First-principles data

At the r²SCAN level, W17Ta5SiSb (space group I4mm, No. 107) shows a D_calc of 17.26 g/cm³, a cohesive energy (E_coh) of 7.65 eV per atom and a DOS at E_F of 0.439 per eV per atom.
According to r²SCAN+rVV10, a (31-42)-oriented surface of Tl3AsSe3 (space group R3m, No. 160) has a surface energy σ of 0.29 J/m2.
According to r²SCAN, Co3FeSi4 (space group R3, No. 146) has a ΔH_f of -0.42 eV per atom.
Measurements on Bi2S3 (Pnma) find a formation enthalpy of -143.1 kJ/mol, or -0.2966 eV/atom (298 K, tabulated standard enthalpy of formation). According to r²SCAN+D4, Bi2S3 (space group R-3m, No. 166) has a ΔH_f of -0.42 eV per atom.